DFT-PBEsol predicts that V2CO (space group R-3m) has a volume of 9.0 Å³ per atom.
DFT (LDA) predicts that ReO3-type WO3 (under uniaxial strain of -1% in the [001] direction) has a calculated smallest direct gap of 1.576 eV. Measurements on unstrained WO3 (P21/c) find a smallest direct gap of 3.5 eV (direct optical gap, photoelectrochemical).
DFT-PBE gives SrAl2ZrO6 (space group R32) (at 6 GPa) a mean electron mass of 1.40 electron masses.
DFT-PBE predicts that a nanosheet of Sb4Se3Te3 (under an in-plane biaxial strain of -1.5%) has an ionization potential of 4.95 eV.
DFT-PBE gives SrCuN (space group P63/mmc) an elastic constant C44 of 44.25 GPa, a Poisson's ratio (Hill average) of 0.291, a longitudinal speed of sound in a polycrystal of 4.844 km/s, a transverse speed of sound in a polycrystal of 2.631 km/s and an elastic Debye temperature of 349.4 K.
WC predicts that SrZrO3 (space group Cmcm) has a calculated band gap of 3.55 eV.
AM05 gives CoCu3 (space group R-3m) a density of states within about 0.2 eV of the Fermi level of 0.693 states/eV per atom, a mean Fermi velocity of 4.184 10⁵ m/s, a spin polarisation near the Fermi level of -52.19 % and a largest spin moment on one atom of 1.476 μB.
DFT-PBEsol gives Al5C3N (space group P63/mmc) (under uniaxial strain of +2% in the [0001] direction) a lowest optical phonon at the zone centre (negative if imaginary) of 85.07 cm⁻¹, a mean electronic relative permittivity of 7.316, a long-wavelength refractive index (mean over directions) of 2.705 and a birefringence (extraordinary less ordinary index) of 0.193.
SevenNet-l3i5+D3(BJ) (machine-learned potential) gives a sheet of GeSnSe4 (+3.2% biaxial strain in its plane) an energy relative to the unstrained cell of 17.71 meV/atom and a mean in-plane stress, positive in tension of 2.008 N/m.
GFN1-xTB (tight binding) gives NbWSe4 (space group P-6m2) ((0001)-plane biaxial strain: -3.6%) a lowest optical phonon at the zone centre (negative if imaginary) of 19.08 cm⁻¹.
DFT (LDA) gives Pb4Sn3Te7 (space group C2/m) (under uniaxial strain of +3% in the [100] direction) a calculated band gap of 0.20 eV.
DFT-PBE predicts that GaAl2P3 (space group Cmc21) (ordered Cmc21 structure with 56% unlike-atom pairs) has a calculated smallest direct gap of 1.737 eV.
DFT-PBE predicts that a nanosheet of GeBiInTe4 (under an in-plane biaxial strain of +0.5%) has an energy relative to the unstrained cell of 0.287 meV/atom and a mean in-plane stress, positive in tension of 0.478 N/m.
MACE-MPA-0 (machine-learned potential) predicts that BaSrTiPbO6 (space group F-43m) has a lowest optical phonon at the zone centre (negative if imaginary) of -127.0 cm⁻¹.
AM05 gives Zn2SeTe (space group P3m1) an elastic constant C13 of 39.06 GPa, an elastic constant C33 of 112.4 GPa, an elastic constant C44 of 20.05 GPa, a Poisson's ratio (Hill average) of 0.328, a longitudinal speed of sound in a polycrystal of 4.098 km/s and a transverse speed of sound in a polycrystal of 2.075 km/s.
DFT-PBEsol gives In6WO12 (space group R-3) (+2% uniaxial strain along [11-20], other dimensions held) an energy relative to the unstrained cell of 2.976 meV/atom and a uniaxial stress, positive in tension of 4.551 GPa.
DFT-PBE predicts that RuPtNi2Ge4 (space group Pm) (under biaxial strain of +2.4% in the (001) plane, other dimensions fixed) has a density of states within about 0.2 eV of the Fermi level of 0.321 states/eV per atom.
DFT-PBEsol predicts that a nanosheet of WMoO6 (under an in-plane biaxial strain of +2.4%) (remark: doubtful) has a mean electron mass of 0.78 electron masses.
PBEsol+D3 predicts that CuSbBr4 (space group P2/m) has an energy of formation of -0.64 eV per atom.
DFT-PBE gives Ba2SbI (space group P4/mmm) (+0.8% biaxial strain in the (001) plane) (remark: without LO-TO splitting) a top optical phonon of 109 cm⁻¹.
DFT-PBE gives Mg2Zn2Se3Te (space group Cm) a mean distance from the Zn site to its 4 nearest neighbours of 2.544 Å.
DFT-HSE06 predicts that AlBiFe2O6 (space group R3) (under uniaxial strain of +1.5% in the [0001] direction) has a calculated smallest direct gap of 2.679 eV and a largest spin moment on one atom of 4.119 μB.
rev-vdW-DF2 gives Pb3SnO4 (space group Imma) an energy of formation of -1.30 eV per atom.
PET-OMat-S (machine-learned potential) predicts that BaPd2Sb2 (space group P4/mmm) (remark: without LO-TO splitting) has a top optical phonon of 174 cm⁻¹.
DFT-PBE predicts that beta-BiPd (under uniaxial strain of +1.5% in the [100] direction) has a density of states within about 0.4 eV of the Fermi level of 0.471 states/eV per atom, an energy relative to the unstrained cell of 0.681 meV/atom and a uniaxial stress, positive in tension of 0.638 GPa.
DFT-r2SCAN gives NaInW2O8 (space group P2/c) (ordered P2/c structure with 100% unlike-atom pairs) an energy of formation of -2.26 eV per atom.
SevenNet-l3i5+D3(BJ) (machine-learned potential) gives CrI2 (space group P21) a volume of 31.2 Å³ per atom. As measured, CrI2 (Cmc21) has a volume of 33.43 Å³/atom (diffraction).
rev-vdW-DF2 predicts that IrTe2 (space group P-3m1) (+0.75% biaxial strain in the (11-20) plane) has a density of states within about 0.2 eV of the Fermi level of 0.668 states/eV per atom, a mean Fermi velocity of 4.909 10⁵ m/s, an energy relative to the unstrained cell of 0.720 meV/atom and a mean in-plane stress, positive in tension of 0.596 GPa.
DFT (LDA) gives Hf3SiO8 (space group Immm) ((100)-plane biaxial strain: -2.25%) a mean electron mass of 0.91 electron masses.
DFT-PBE predicts that Sr2SnPbO6 (space group P4/mmm) (remark: without LO-TO splitting) has a top optical phonon of 663 cm⁻¹.
DFT-PBEsol gives Li2SeO (space group P63mc) a density of states within about 0.2 eV of the Fermi level of 0.245 states/eV per atom.
DFT (LDA) gives InAlO3 (space group Cm) ((001)-plane biaxial strain: -3%) an energy relative to the unstrained cell of 11.54 meV/atom and a mean in-plane stress, positive in tension of -4.953 GPa.